PBEsol gives Cd on the In site (next to 2 N) in In4NSb3 (P-4m2) (doped with 6.25% cadmium) a cell length a of 4.308 Å, a length of lattice vector c of 12.31 Å, a mean distance between the dopant and its 2 nearest neighbours of 2.436 Å and a relative variation of the volume per atom of -0.361 %.

PBEsol gives Cl on the Te site (next to 1 Hg and 3 Zn) in HgZnTe2 (P3m1) (1/18 substitution) a cell length a of 4.512 Å, a length of lattice vector c of 7.286 Å, a mean distance between the dopant and its 4 nearest neighbours of 3.093 Å and a relative variation of the volume per atom of 1.795 %.

r2SCAN+D3(BJ) gives tetragonal BiOBr (P4/nmm) a cell length a of 3.923 Å and a length of lattice vector c of 8.165 Å. Measurements on it find a = 3.925 Å (powder).

r2SCAN predicts that In2GaP3 (P3m1) has a cell length a of 4.069 Å and a length of lattice vector c of 9.995 Å.

LDA predicts that Si substituting for C in C (Fd-3m) (1 in 54) has a cell length a of 3.574 Å, a mean distance between the dopant and its 4 nearest neighbours of 1.719 Å and a relative variation of the volume per atom of 3.015 %.

PBE gives BN (I-4m2) (biaxially strained by -2% in the (001) plane) a cell length a of 2.511 Å and a length of lattice vector c of 3.653 Å.

PBEsol predicts that MnCoB2 (Pmn21) has a cell length a of 3.010 Å, a b-axis length of 5.220 Å, a length of lattice vector c of 3.974 Å, a density of 7.204 g/cm^3, an average nearest-neighbour interatomic distance of 1.959 Å and a shortest interatomic distance of 1.821 Å.

r2SCAN gives Se on the P site (next to 4 Al) in Al2BP3 (P3m1) (doped with 16.7% selenium) a cell length a of 3.610 Å, a length of lattice vector c of 9.416 Å, a mean distance between the dopant and its 4 nearest neighbours of 2.473 Å and a relative variation of the volume per atom of 0.765 %.

r2SCAN gives half-Heusler TiIrSb a cell length a of 6.140 Å, a density of 10.38 g/cm^3, an average nearest-neighbour interatomic distance of 2.659 Å and an average distance from Ir to its 8 nearest neighbors of 2.659 Å.

PBEsol gives Ti on the Ta site in TaIrO4 (Pmn21) (1/4 substitution) a cell length a of 3.098 Å, a b-axis length of 9.263 Å, a length of lattice vector c of 4.613 Å, a mean distance between the dopant and its 6 nearest neighbours of 2.010 Å and a relative variation of the volume per atom of -1.402 %.

PBEsol predicts that Ga3As2Sb (Imm2) has a cell length a of 4.116 Å, a b-axis length of 12.32 Å, a length of lattice vector c of 5.801 Å, a density of 5.425 g/cm^3, an average nearest-neighbour interatomic distance of 2.480 Å and a shortest interatomic distance of 2.455 Å.

PBE gives Se on the P site in InP (Imm2) (-1.2% biaxial strain in the (110) plane, 1/16 doping) a cell length a of 4.155 Å, a b-axis length of 4.325 Å, a length of lattice vector c of 5.876 Å, a mean distance between the dopant and its 4 nearest neighbours of 2.743 Å and a relative variation of the volume per atom of 1.682 %.

r2SCAN predicts that P on the C site in Ca2Y2CAs2 (P-6m2) (1/4 substitution) has a cell length a of 4.252 Å, a length of lattice vector c of 12.02 Å, a mean distance between the dopant and its 5 nearest neighbours of 2.721 Å and a relative variation of the volume per atom of 3.756 %.

LDA gives Zn substituting for Mn in MnCr2S4 (I41/amd) (1 in 4) a cell length a of 6.914 Å, a length of lattice vector c of 9.772 Å, a mean distance between the dopant and its 4 nearest neighbours of 2.290 Å and a relative variation of the volume per atom of 2.753 %.

PBE predicts that As on the P site in LiPF6 (R-3) (at a (0001) biaxial strain of +3% (ordered structure's axes), site fraction 1/4) has a cell length a of 5.219 Å, a length of lattice vector c of 12.77 Å, a mean distance between the dopant and its 6 nearest neighbours of 1.770 Å and a relative variation of the volume per atom of 1.293 %.

PBEsol predicts that N substituting for O (6-fold site) in Na3BiO4 (Cmmm) (under -0.8% of biaxial strain in the (001) plane (on the ordered crystal's own axes), 25% N) has a cell length a of 6.659 Å, a b-axis length of 9.331 Å, a length of lattice vector c of 3.353 Å, a mean distance between the dopant and its 6 nearest neighbours of 2.385 Å and a relative variation of the volume per atom of 0.995 %.

PBEsol gives Cu3Au-type Ni3Mn a cell length a of 3.505 Å. In the lab, Ni3Mn (Pm-3m) shows a = 3.59 Å (L1_2).

PBE predicts that Al2PSb (P-4m2) has a cell length a of 4.137 Å and a length of lattice vector c of 5.875 Å.

r2SCAN gives Si substituting for P (site 1 of 3) in In3P2Sb (C222) (25% Si) a cell length a of 6.069 Å, a b-axis length of 18.32 Å, a length of lattice vector c of 6.250 Å, a mean distance between the dopant and its 4 nearest neighbours of 2.591 Å and a relative variation of the volume per atom of 1.048 %.

r2SCAN gives Sn on the As site in PbAs2O6 (P-31m) (1/6 substitution) a cell length a of 5.009 Å, a length of lattice vector c of 5.285 Å, a mean distance between the dopant and its 6 nearest neighbours of 2.058 Å and a relative variation of the volume per atom of 0.186 %.

r2SCAN predicts that Zr on the Ti site in B2 TiRu (Pm-3m) (1/16 substitution) has a cell length a of 3.083 Å, a mean distance between the dopant and its 8 nearest neighbours of 2.714 Å and a relative variation of the volume per atom of 1.287 %.

PBE gives NbMo2 (Fmmm) a cell length a of 3.201 Å, a b-axis length of 4.559 Å and a length of lattice vector c of 13.54 Å.

rev-vdW-DF2 gives Cr substituting for Mo in MoTaTe4 (P-6m2) (1 in 4) (remark: doubtful) a cell length a of 3.603 Å, a length of lattice vector c of 13.81 Å, a mean distance between the dopant and its 6 nearest neighbours of 2.673 Å and a relative variation of the volume per atom of -0.763 %.

PBE predicts that ZnSnAs2 (P-4m2) has a cell length a of 4.217 Å and a length of lattice vector c of 5.903 Å.